First-principles data

We ran mBJ on Ga2PBi [P-4m2] and found that its computed band gap is 0.00 eV.
We ran DSH on LiLuS2 [R-3m] and found that its computed band gap is 3.58 eV.
Experiment gives unstrained PbO2 (β, P42/mnm) an optical gap of 1.7 eV. We ran PBEsol+D3(BJ) on α-PbO2 [Pbcn, No. 60] ([001]–[100] shear strain: +2.4%) and found that its computed band gap is 0.00 eV.
We ran r2SCANh on Pt2RbSe3 [R-3m, No. 166] and found that its computed band gap is 1.69 eV.
We ran HSE06 on Ca2SiTe4 [I-42m, No. 121] and found that its computed band gap is 2.18 eV.
When HfCo2Si2 [I4/mmm, No. 139] (+2% biaxial strain in (110), no Poisson relaxation) is calculated with WC, the computed band gap is 0.00 eV.
When ZrSi4C5 [I-4] is calculated with PBEsol, the computed band gap is 1.75 eV.
When Zn2Pt2IrNiTa2 [C222, No. 21] is calculated with AM05, the computed band gap is 0.00 eV.
We ran HSE06 on HfCs2Cl4Br2 [I4/mmm, No. 139] and found that its computed band gap is 4.90 eV.
We ran HSE06 on ScLa3S4 [Cmmm, No. 65] (constrained to the La3YS4 lattice) and found that its computed band gap is 0.00 eV.
We ran r2SCAN+D3(BJ)-ATM on Se4O9 [R-3, No. 148] and found that its computed band gap is 1.93 eV.
When unstrained HfO2 (phase not stated) is measured, the band gap is 5.5 eV (approximate). When rutile HfO2 ((001) plane strained biaxially by -2%) is calculated with LAK, the computed band gap is 4.70 eV.
We ran HSE06 on Zr2Ti2SiGe [Imma] and found that its computed band gap is 0.00 eV.
We ran r2SCAN on Al2NP [R3m, No. 160] (remark: doubtful: the gap is so narrow that the bands may be crossed or inverted) and found that its computed band gap is 0.04 eV.
When kesterite SnZnAg2Te4 ((001) plane strained biaxially by +2.25%) is calculated with GW (G0W0 from HSE06), the computed band gap is 0.93 eV.
As measured, Ba2ZnTeO6 (12-layer polytype, R-3m) has a band gap of 3.52 eV (powder, UV-visible absorption). When Ba2ZnTeO6 [Fm-3m] is calculated with HISS, the computed band gap is 3.63 eV.
Experimentally, unstrained Pd (Fm-3m) has a band gap of 0 eV (a metal, no gap). We ran optB88-vdW on Pd [Fm-3m, No. 225] (uniaxial strain ε = -1.6% along [111]) and found that its computed band gap is 0.00 eV.
When RuGe2 [I4/mcm] is calculated with HISS, the computed band gap is 0.00 eV.
When Zn3CdS3Te [Cm, No. 8] (uniaxial strain ε = +1.5% along [100]) is calculated with HSE06, the computed band gap is 1.14 eV.
When Al2Fe2YC [P4/mmm, No. 123] is calculated with MS-PBEl, the computed band gap is 0.00 eV.
We ran WC on V3Ta3N4 [P4mm, No. 99] and found that its computed band gap is 0.00 eV.
Experiment gives Rb (Im-3m) a band gap of 0 eV (a metal, no gap). When Rb [I4/mmm] is calculated with HSE06, the computed band gap is 0.00 eV.
We ran HSE06 on Hg4Mg2Se5S [Cm, No. 8] (+1.5% biaxial strain in (100), no Poisson relaxation) and found that its computed band gap is 1.04 eV.
We ran PBEsol on Pd3Rh2 [I4/mmm, No. 139] and found that its computed band gap is 0.00 eV.